Simulation summary

Q: What does DD-RSH-CAM give for GaTb₄SbS₉ [Aea2, #41] (on the r2SCAN structure) (remark: 4f levels left out)?
A: The computed band gap is 3.4 eV.
Experimentally, it has a band gap of 2.44 eV (orthorhombic).

Task: estimate the GLLB-SC result for PbCu2O2 [C2/c] (on the r2SCAN structure).
Answer: computed band gap 2.3 eV
Experiment gives it a band gap of 1.7 eV (powder, optical measurement).

Task: estimate the B3LYP result for 1T-ZrS₂ (on the r2SCAN+rVV10 structure) (remark: it relaxed far from the starting structure).
Answer: computed band gap 2.1 eV
In the lab, it shows a band gap of 1.82 eV.

Q: What does G0W0 from r²SCAN give for LiGaS2 [Pna21] (on the r2SCAN structure)?
A: The computed band gap is 4.9 eV.
In the lab, LiGaS2 (Pna21) shows a band gap of 3.93 eV (300 K, optical absorption).

Task: estimate the CAM-B3LYP result for SrLiBO₃ [P2₁/c, #14] (on the r2SCAN structure).
Answer: computed band gap 9.5 eV
Experimentally, SrLiBO3 (P21/c) has an optical gap of 5.81 eV (powder, Gd-doped phosphor study, sol-gel, diffuse reflectance).

Q: What does G0W0 from r²SCAN give for calcite-type GaBO₃ (on the r2SCAN structure)?
A: The computed band gap is 7.3 eV.

Task: estimate the RPBE result for zircon VErO₄ (remark: 4f levels left out).
Answer: computed band gap 2.9 eV

Task: estimate the G0W0 from HSE06 result for zinc-blende AlP [F4̄3m, #216] (on the r2SCAN structure).
Answer: computed band gap 2.9 eV
Experiment gives it a band gap of 2.43 eV (zinc blende, 298 K).

Task: estimate the r²SCAN0 result for alpha-BeSO₄.
Answer: computed band gap 10.4 eV

Q: What does B3LYP give for mercury fluoride (HgF₂) [Fm3̄m, #225]?
A: The computed band gap is 3.1 eV.

Task: estimate the r²SCAN-L result for Tl6SeI4 [P4/mnc].
Answer: computed band gap 1.9 eV
In the lab, Tl6SeI4 (P4/mnc) shows a band gap of 1.86 eV.

Q: What does optB86b-vdW give for spinel V₂CuS₄?
A: The computed band gap is 0.0 eV.
As measured, V2CuS4 (Fd-3m) has a band gap of 0 eV (spinel, a metal, no gap).